| Compound | Symmetry | System | Method | Remark | Result | measured |
|---|---|---|---|---|---|---|
| Rb6SbTe5O11F7 | P-1 | - | HSE06 hybrid DFT | - | calculated min. direct gap 4.81 eV; calculated band gap including spin-orbit coupling 4.75 eV | - |
| Li₃SbTe₃ | Pna2₁ | - | r²SCAN+D4 | - | shear modulus 9 GPa; modulus of elasticity 23 GPa | - |
| In₂Ni₂O₇ | Fd-3m | - | r²SCAN+U | - | bulk modulus K 228 GPa | - |
| ZrGeSi | Cmcm | (151) surface | r2SCAN meta-GGA | - | work function 4.22 eV | - |
| Si₄O₇ | C2/c | interstitial Na atom | r²SCAN, against HSE06's band edges | - | depth of the donor charge transition level from the CBM 1.52 eV; depth of the defect's deepest level from the nearer band edge 1.52 eV | - |
| AlY₃O₆ | Pnma | ion: Cu, by: interstitial, directions: 1 | HSE06 (on a learned potential's structures, which DFT didn't relax again where its forces were small, with any size correction from that potential's own relaxations, and in HSE06's lattice) | - | HSE06 diffusion barrier for interstitial copper along the most favourable path 2.01 eV | - |
| AlMg₁₄CuO₁₆ | Pmmm | - | the study of doping limits (r²SCAN, against HSE06's band edges) | - | CBM energy minus n-type Fermi-level pinning energy 3.66 eV; p-type pinning energy relative to the VBM 0.24 eV; lower of the n-type and p-type doping limits 0.24 eV | - |
| Pd₅Ni₆W₄ | Immm | - | r2SCAN meta-GGA | - | shear modulus 93 GPa; modulus of elasticity 248 GPa | - |
| ZnBeS2 | Pmc21 | - | HSE06 hybrid DFT | - | calculated min. direct gap 4.55 eV | - |
| SiI₂ (silicon diiodide) | Pnma | - | DD-r²SCANH with spin-orbit coupling | - | smallest vertical gap relative to the band gap E_g, both from DD-r2SCANH 0.08 eV | - |
| PtMg | R-3m | - | r2SCAN meta-GGA | - | calculated density 11.35 g/cc; E_hull (compound itself excluded from the hull) 315 meV atom⁻¹; atomisation energy per atom 4.29 eV atom⁻¹; electronic density of states at the Fermi level N(E_F) 0.41 per eV per atom | - |
| Bi2Zr5O13 | P21/c | - | r2SCAN meta-GGA | - | bulk modulus K 114 GPa | - |
| double perovskite OsBa₂LiO₆ | - | neutral O vacancy | r2SCAN meta-GGA | - | net magnetic moment of the vacancy supercell relative to the pristine supercell 2.15 μB | - |
| Ca4AgTe5 | P3m1 | - | r2SCAN meta-GGA | - | atomic volume 32.4 Å3/atom | - |
| IrScO₃ | R-3 | Y replacing Sc | the study of a defect (r²SCAN, against HSE06's band edges, with one trapped carrier's self-interaction removed) | - | energy of formation of the defect with the Fermi energy at the gap centre, in the growth limit that favours it 0.38 eV | - |
| TaHo₃O₇ | P1 | - | HSE06 hybrid DFT | 4f levels left out | calculated min. direct gap 5.16 eV | - |
| V₂Ca₄O₉ | P-1 | - | r²SCAN+U | - | calculated density 2.95 g/cc; E_hull (compound itself excluded from the hull) 49 meV atom⁻¹ | - |
| WErO₄Cl | C2/m | F replacing O | the study of a defect in HSE06 (on r²SCAN's structures) | 4f levels left out | acceptor transition level of the defect above the valence band maximum (HSE06) 3.96 eV; ionisation energy of the defect's deepest level with respect to the nearer band edge (HSE06) 1.37 eV; dopant donor level below the CBM (HSE06) 1.37 eV | - |
| W₁₈MnS₃₅ | P3m1 | - | r²SCAN+rVV10 | - | calculated density 7.71 g/cc; E_hull (compound itself excluded from the hull) 44 meV atom⁻¹; atomisation energy per atom 5.72 eV atom⁻¹ | - |
| Ga₄Ni₂₄FeGe₃ | Pm-3m | - | r2SCAN meta-GGA | - | calculated density 9.22 g/cc; E_hull (compound itself excluded from the hull) 7 meV atom⁻¹; atomisation energy per atom 4.60 eV atom⁻¹; electronic density of states at the Fermi level N(E_F) 0.62 per eV per atom | - |
| Ca24PdSn3O32 | Pm-3m | - | r2SCAN meta-GGA | - | optical dielectric constant calculated with r2SCAN 3.46 | - |
| Co₃Nb₂Ge | P6₃/mmc | - | r2SCAN meta-GGA | - | formation energy from the elements -0.24 eV atom⁻¹ | - |
| Hf₂LiN₃ | P6₃/mmc | - | r2SCAN meta-GGA | - | atomic volume 12.8 Å3/atom | - |
| InLaAs₂ | P3m1 | - | r²SCAN+rVV10 | - | calculated bandgap 0.62 eV | - |
| GdSb18As5S36 | P1 | - | r²SCAN+rVV10 | - | calculated density 4.44 g/cc; E_hull (compound itself excluded from the hull) 14 meV atom⁻¹; atomisation energy per atom 3.37 eV atom⁻¹ | - |
| Cu₆Si | Cmcm | - | r2SCAN meta-GGA | - | shear modulus 61 GPa; modulus of elasticity 162 GPa | - |
| ThO (thorium monoxide) | Fm-3m | - | r²SCAN+rVV10 | - | atomic volume 16.3 Å3/atom | - |
| YLuO₃ | R-3 | - | HSE06+D3 | - | atomic volume 13.8 Å3/atom | - |
| ZrGa₂BaO₆ | P-1 | - | r2SCAN meta-GGA | - | atomic volume 14.8 Å3/atom | - |
| Re₂Nb₃TiB₄ | Pmm2 | - | r2SCAN meta-GGA | - | calculated bandgap 0.00 eV | - |
| Sc5ON4 | I4/m | (001) surface | r2SCAN meta-GGA | - | work function 2.02 eV | - |
| AlB2-type vanadium diboride | - | - | r2SCAN meta-GGA | - | atomic volume 7.8 Å3/atom | volume 7.93 Å³/atom (295 K, diffraction) |